crystal, space group, system, lab value, theory, remark, result
monoclinic V5TaC3, "C2/m, no. 12", (310)-oriented surface, -, DFT-r2SCAN, -, surface energy 2.79 J/m2
KSc2F7, Cmmm, (110) surface, -, DFT-r2SCAN, -, surface energy 0.37 J/m2
tetragonal V4BaO9, "P4/n, no. 85", -, -, r2SCAN+U, -, density 3.91 g/cm³; energy above competing phases 32 meV/atom
Ba2MnTeO6, Fm-3m, -, "volume 13.84 Å³/atom (100 K, diffraction)", DFT-r2SCAN, -, volume 13.9 Å³/atom
orthorhombic silicon diselenide (SiSe2), "Ibam, no. 72", -, -, DFT-HSE06, -, calculated least direct gap 3.05 eV
tetragonal Al2AuNb, "P4/mmm, no. 123", -, -, DFT-r2SCAN, -, formation energy -0.46 eV/atom
MgZn2P2, P-3m1, -, -, DFT-r2SCAN, -, volume 17.3 Å³/atom
HfMoSi, Pnma, -, -, DFT-r2SCAN, -, net magnetic moment 0.00 μB/atom
monoclinic scandium dioxide (ScO2), "C2/m, no. 12", -, -, DFT-HSE06, -, calculated band gap 5.35 eV
tetragonal Cr2Nb2C3, "P4/mmm, no. 123", -, -, DFT-r2SCAN, -, calculated band gap 0.00 eV
monoclinic Fe5Cu2Li5O12, "C2, no. 5", -, -, r2SCAN+U, -, shear modulus 77 GPa; Young's modulus 195 GPa
orthorhombic Ga3Fe5Ge2, "Cmcm, no. 63", (041)-oriented surface, -, DFT-r2SCAN, -, surface energy 1.50 J/m2
C9H11O2N3S, Cc, -, -, r2SCAN+D4, -, density 1.54 g/cm³; energy above competing phases 221 meV/atom
Na2MgCl4, Pbam, -, -, G₀W₀@r2SCAN, -, least direct gap by G0W0 from r2SCAN 8.31 eV; excess of the least direct gap over the band gap by G0W0 from r2SCAN 0.00 eV
monoclinic VHfO4, "C2/m, no. 12", -, -, DFT-HSE06, the magnetic order is undecided, largest atomic moment 0.72 μB; magnetisation 0.00 T; lead of parallel spins over the best other order 0.0 meV per magnetic atom
Ruddlesden-Popper Ba2ZrO4, I4/mmm, -, -, DFT-r2SCAN, -, density 6.02 g/cm³; energy above competing phases -9 meV/atom; cohesive energy 6.40 eV/atom
trigonal BeCaO2, "P3_121, no. 152", -, -, DFT-r2SCAN, -, shear modulus 86 GPa; Young's modulus 216 GPa
rhombohedral TaHfC2, "R-3m, no. 166", -, -, PBEsol+DMFT at 600 K with a fixed double counting, -, "magnetic ions' share of the states at the poorer edge of the gap by DMFT, taken as 0 if there is no gap or a wide band sets it 0.00 %"
orthorhombic Y2La2SrO7, "Cmc2_1, no. 36", -, -, DFT-HSE06, -, calculated least direct gap 5.84 eV; density 5.64 g/cm³; energy above competing phases 37 meV/atom
α-RbN3, I4/mcm, -, -, QSGW with the vertex, -, band gap by QSGW with the vertex 8.17 eV; least direct gap by QSGW with the vertex 8.17 eV
orthorhombic Mn2GaO5B, "Pbam, no. 55", -, -, r2SCAN+U, -, formation energy -2.26 eV/atom
P4O6S4, I-4c2, -, -, r2SCAN+D4, -, net magnetic moment 0.00 μB/atom
Co6Si2B, P-62m, -, -, DFT-r2SCAN, -, net magnetic moment 0.00 μB/atom
cubic ordered In0.75Ga0.25Bi, "P-43m, no. 215", -, -, r2SCAN+rVV10, -, volume 32.3 Å³/atom
phase III anhydrous sodium sulfate, -, -, "Na2SO4 (Fddd): cohesive energy 2877.2 kJ/mol, or 4.26 eV per atom (enthalpy of atomisation at 298.15 K)", diffusion Monte Carlo on cohesion (with LDA's fixed nodes), -, cohesive energy by diffusion Monte Carlo 4.28 eV per atom
ZrCo6Ge6, P6/mmm, "(11-20) surface, no spin", -, DFT-r2SCAN, -, work function 4.59 eV
orthorhombic CrGdB4, "Pbam, no. 55", (211)-oriented surface, -, r2SCAN+rVV10, -, work function 4.01 eV
rhombohedral manganese hexafluorosilicate (MnSiF6), "R-3, no. 148", -, -, "PBEsol+DMFT at 600 K, paramagnetic", -, largest instantaneous local moment along one axis by DMFT 4.94 μB; paramagnet's largest lasting local moment along one axis by DMFT 4.93 μB
rhombohedral Ni7Ca3C2, "R-3m, no. 166", -, -, DFT-r2SCAN, -, volume 13.0 Å³/atom
tetragonal Ga7Ca2Ge, "P-4m2, no. 115", (112)-oriented surface, -, DFT-r2SCAN, -, work function 3.99 eV
wurtzite mercuric sulfide, "P6_3mc, no. 186", -, "HgS (cinnabar, P3121): bulk modulus 19.4 GPa (diamond-anvil powder XRD)", DFT-PBEsol, -, bulk modulus 60 GPa
orthorhombic RhNi2P, "Cmcm, no. 63", "(131)-oriented surface, spin polarization neglected", -, DFT-r2SCAN, -, surface energy 1.96 J/m2